DFT results

formula & symmetry & theory & result & lab value \\
\hline
niobium gallium carbide MAX phase & #194 & PBEsol & elastic stiffness c33 297.0 GPa; elastic stiffness c44 145.2 GPa & - \\
KMgSb & P4/nmm & PW91 & elastic stiffness c33 34.39 GPa; elastic stiffness c44 11.38 GPa; ν$_{VRH}$ 0.234; v$_L$ (polycrystal) 3.684 km/s; v$_t$ (polycrystal) 2.171 km/s; Debye temperature from elastic constants 224.1 K & - \\
AlB2-type hafnium diboride & #191 & PBEsol & elastic stiffness c33 478.1 GPa; elastic stiffness c44 280.0 GPa; ν$_{VRH}$ 0.134; v$_L$ (polycrystal) 7.316 km/s; v$_t$ (polycrystal) 4.756 km/s; Debye temperature from elastic constants 727.3 K & Poisson's ratio = 0.12 (polycrystal), Debye temperature = 550 K \\
SiGe & #156 & PBEsol & elastic stiffness c33 173.2 GPa; elastic stiffness c44 51.21 GPa; ν$_{VRH}$ 0.217; Vickers hardness (empirical model) 8.582 GPa; v$_L$ (polycrystal) 6.328 km/s; v$_t$ (polycrystal) 3.803 km/s & - \\
AlBa$_2$SbO$_6$ & #123 & PBEsol & elastic stiffness c33 222.3 GPa; elastic stiffness c44 122.8 GPa; ν$_{VRH}$ 0.215; v$_L$ (polycrystal) 6.599 km/s; v$_t$ (polycrystal) 3.977 km/s; Debye temperature from elastic constants 560.7 K & - \\
wurtzite AlN & P63mc & revPBE+D3(BJ) & elastic stiffness c33 367.5 GPa; elastic stiffness c44 117.8 GPa; ν$_{VRH}$ 0.244; Vickers hardness (empirical model) 19.04 GPa; v$_L$ (polycrystal) 10.55 km/s; v$_t$ (polycrystal) 6.136 km/s & C33 = 390 GPa (wurtzite, 300 K), C44 = 125 GPa (wurtzite, 298 K), Poisson's ratio = 0.237 (ceramic), Knoop hardness = 1200 kgf/mm² (ceramic, 100 g load), longitudinal speed of sound = 11 km/s, transverse speed of sound = 6333 m/s (wurtzite) \\
wurtzite beryllium telluride & #186 & r2SCAN & elastic stiffness c33 140.4 GPa; elastic stiffness c44 35.06 GPa & - \\
boron phosphide & #187 & LDA & elastic stiffness c33 25.97 GPa; elastic stiffness c44 6.63 GPa; ν$_{VRH}$ 0.230 & BP (F-43m): Poisson's ratio = 0.15 (polycrystal, derived from nanoindentation modulus and X-ray bulk modulus) \\
WAl5 & P6322 & r2SCAN & elastic stiffness c33 316.0 GPa; elastic stiffness c44 119.5 GPa & - \\
SnScLa & #139 & PBEsol & elastic stiffness c33 118.8 GPa; elastic stiffness c44 10.57 GPa & - \\
Li7SbO6 & R3 & PBEsol & elastic stiffness c33 167.6 GPa; elastic stiffness c44 71.40 GPa; ν$_{VRH}$ 0.244; v$_L$ (polycrystal) 7.032 km/s; v$_t$ (polycrystal) 4.090 km/s; Debye temperature from elastic constants 644.1 K & - \\
SnSSe & #156 & r2SCAN+rVV10 & elastic stiffness c33 28.17 GPa; elastic stiffness c44 8.31 GPa; ν$_{VRH}$ 0.248 & - \\